First-principles data

CuSiO3 (space group C2/m), (20-3) surface
functional: r2SCAN+U+rVV10
surface formation energy: 0.15 J/m2

cristobalite-type BAsO4, (112)-oriented surface, on: cation
functional: r2SCAN
energy change upon H2O adsorption on a metal or metalloid ion: -1.51 eV
energy change upon NH3 adsorption on a metal or metalloid ion: -2.08 eV
adsorption energy difference (H2O minus NH3) at a metal or metalloid cation site: 0.56 eV

Hf10C6As5 (space group P-6m2, hexagonal), (0001)-oriented surface
functional: r2SCAN
vacuum work function: 5.13 eV

NaMgAl3N4 (space group P-1, triclinic)
functional: HSE06
V/N: 11.4 A^3/atom

Tl3TaS4 (space group I-43m, cubic)
functional: HSE06
computed electronic band gap: 3.23 eV
measured: band gap 2.7 eV (optical absorption edge)

Sr3LaAl2Ta2O12 (space group P-4m2, tetragonal), (210)-oriented surface
functional: r2SCAN
surface formation energy: 1.25 J/m2

CuIn3Se5 (space group Pm)
functional: r2SCAN+rVV10
E_form: -0.62 eV per atom

Nb2SiC (space group P63/mmc)
functional: HSE06
computed electronic band gap: 0.00 eV

NaSr2Co8Al8 (space group P4/mmm, tetragonal)
functional: r2SCAN, for its lowest face
specific surface energy: 0.27 J/m2
work function: 2.60 eV

Sr5CuIr4O18 (space group P1, triclinic)
functional: r2SCAN
E_form: -1.67 eV per atom

CoRuAl2 (space group Fm-3m, cubic)
functional: r2SCAN
modulus of elasticity in shear: 128 GPa
Young's modulus E: 311 GPa

Au (space group P63/mmc)
functional: r2SCAN+rVV10
net magnetic moment μ: 0.00 Bohr magnetons per atom

WMo2O8 (space group C2/m, monoclinic), (100)-oriented surface
functional: r2SCAN+U+rVV10
E_ads(H) on an anion: 0.05 eV

Zr4C3 (space group I4132, cubic)
functional: r2SCAN
modulus of elasticity in shear: 123 GPa
Young's modulus E: 300 GPa

Fe10Pd17Al3 (space group Cmm2)
functional: r2SCAN
ρ: 9.70 g/cm³
energy relative to the most stable decomposition products: 36 meV per atom
E_coh per atom: 4.54 eV per atom
total density of states (TDOS) at E_F: 0.53 per eV per atom

LaGa6 (space group C2/m, monoclinic), (201)-oriented surface
functional: RPBE
remark: on (201), O next to La, H to Ga and La
dissociative adsorption barrier of gas-phase H2O (RPBE): 0.28 eV
activation barrier E_a for H2O(ads) dissociation calculated with the RPBE functional: 0.76 eV
RPBE transition-state energy for H2O dissociation: 0.28 eV

GdBi16InAs6Te18 (space group P1, triclinic)
functional: r2SCAN+rVV10
remark: the magnetic order is undecided
net magnetic moment μ: 0.17 Bohr magnetons per atom

Pr2TeF4 (space group R-3m, rhombohedral), ion: F, by: vacancy, directions: 1
functional: r2SCAN+rVV10 (on a learned potential's structures, which DFT didn't relax again where its forces were small, with any size correction from that potential's own relaxations)
migration energy for vacancy-mediated F diffusion along the most favorable pathway: 0.33 eV

KCu3Ge4Si3S12 (space group P-43n, cubic)
functional: r2SCAN+rVV10
E_form: -0.62 eV per atom

La3GaN (space group Imma)
functional: r2SCAN
computed electronic band gap: 0.00 eV

Tl2GeS2 (space group P-3m1, trigonal)
functional: vdW-DF3-opt2
V/N: 25.8 A^3/atom

AlSiTe3 (space group R-3, rhombohedral), interstitial hydrogen (H_i)
functional: the study of a defect (r2SCAN+rVV10, against HSE06's band edges)
defect formation energy for a midgap Fermi level, minimized over the allowed atomic chemical potentials: 1.58 eV

Na2MgHfTe4 (space group P2/m, monoclinic)
functional: r2SCAN+rVV10
modulus of elasticity in shear: 22 GPa
Young's modulus E: 56 GPa

AlBO3 (space group Pnma)
functional: HSE06
computed electronic band gap: 7.61 eV

Ba3Ti2O6(O2) (space group C2/m, monoclinic)
functional: r2SCAN+U+rVV10
net magnetic moment μ: 0.00 Bohr magnetons per atom

NiRhAs (space group P4/nmm), (211) surface, no spin
functional: r2SCAN+rVV10
vacuum work function: 4.90 eV

InGaI4 (space group Pnna), (100) surface
functional: r2SCAN+rVV10
surface formation energy: 0.16 J/m2

Ge31MoTe8Se24 (space group Cm, monoclinic)
functional: r2SCAN+rVV10
bulk modulus K: 39 GPa

Cs6Pb5InBr18 (space group P1, triclinic), (012)-oriented surface
functional: r2SCAN+rVV10
surface formation energy: 0.23 J/m2

K5NaLiAl3Ge2O12 (space group P1)
functional: r2SCAN
E_form: -2.37 eV per atom

MoIn26P26Cl (space group R3m, rhombohedral), (10-14)-oriented surface
functional: r2SCAN+rVV10
surface formation energy: 0.77 J/m2

CsHf6Te2Se2 (space group P4mm, tetragonal)
functional: r2SCAN+rVV10
ρ: 8.91 g/cm³
energy relative to the most stable decomposition products: 41 meV per atom
E_coh per atom: 5.57 eV per atom
total density of states (TDOS) at E_F: 0.43 per eV per atom